SrVMnP2 (I-4m2)
functional: SCAN+rVV10
remark: doubtful
magnetic moment: 0.4 μ_B/atom

Ca2CoPt3 (R-3m)
functional: HSE06 hybrid DFT
remark: not the ground state
magnetic moment: 0.3 μ_B/atom

Ti3NbAlCo (Amm2)
functional: r2SCAN meta-GGA
magnetic moment: 0.2 μ_B/atom

NiTiO3 (R32), R32-ordered, unlike-pair fraction 88%
functional: DFT (PBEsol)
remark: not the ground state; doubtful: two programs disagree under PBEsol
magnetic moment: 0.4 μ_B/atom
measured: NiTiO3 (R-3): saturation moment per atom 0.446 μB (in a saturating field, 1.5 K, pulsed-field magnetisation)

HfCrAl6 (P4/mmm), parallel (FM) spin order
functional: DFT-LDA
magnetic moment: 0.2 μ_B/atom

CoMo2Ru3 (P-6m2), in the unit cell of WMo2Ru3
functional: r2SCAN meta-GGA
magnetic moment: 0.4 μ_B/atom

rutile NiF2
functional: AM05
magnetic moment: 0.0 μ_B/atom

BaSc2FeO6 (R-3), +2.25% shear strain between [0001] and [1-100]
functional: DFT-LDA
magnetic moment: 0.2 μ_B/atom

ScIrCoGe (F-43m), P = 15 GPa
functional: SCAN+rVV10
magnetic moment: 0.3 μ_B/atom

MnRu2Zn (R-3m)
functional: DFT (PBEsol)
magnetic moment: 0.0 μ_B/atom

Mn2Fe4CoNi5 (Pmm2), +0.5% uniaxial strain along [010]
functional: DFT (PBEsol)
magnetic moment: 1.2 μ_B/atom

Sr2ScRuO6 (C2/m)
functional: HSE06 hybrid DFT
magnetic moment: 0.3 μ_B/atom

CaFeIrGe2 (F222), I-4m2 order
functional: DFT (PBEsol)
remark: doubtful: it relaxed to a cell whose proportions differ from the given one's by over 8%
magnetic moment: 0.2 μ_B/atom

Co2Pt2PdNi (P4mm)
functional: PBEsol+SOC
magnetic moment: 0.9 μ_B/atom

PbMoF6 (Fm-3m)
functional: DFT (PBEsol)
magnetic moment: 0.2 μ_B/atom

CrSn2 (P6_222)
functional: LAK
magnetic moment: 1.2 μ_B/atom

NiCr2TiSe6 (R3)
functional: HSE06 hybrid DFT
magnetic moment: 0.4 μ_B/atom

TiFe4Ir (F-43m)
functional: vdW-DF-cx
magnetic moment: 1.1 μ_B/atom

TiHf2VO8 (C222), in the unit cell of TiHf2NbO8
functional: DFT (PBEsol)
magnetic moment: 0.1 μ_B/atom

NiCuPt (Imma), P = 4.5 GPa
functional: BLYP
magnetic moment: 0.2 μ_B/atom

FeMn2S4 (C2/m)
functional: DFT-LDA
magnetic moment: 0.2 μ_B/atom

MgCr5O8 (F-43m)
functional: PBEsol+SOC
magnetic moment: 1.1 μ_B/atom

Co2B (I4/mcm)
functional: HSE12s
remark: doubtful: it relaxed to a cell whose proportions differ from the given one's by over 8%
magnetic moment: 1.3 μ_B/atom
measured: net moment 0.54 μB/atom (at a low temperature, by magnetometry, on a single crystal)

Ta2VO6 (P4_2/mnm), (100)-plane biaxial strain: -1%
functional: HSE06 hybrid DFT
remark: not the ground state
magnetic moment: 0.3 μ_B/atom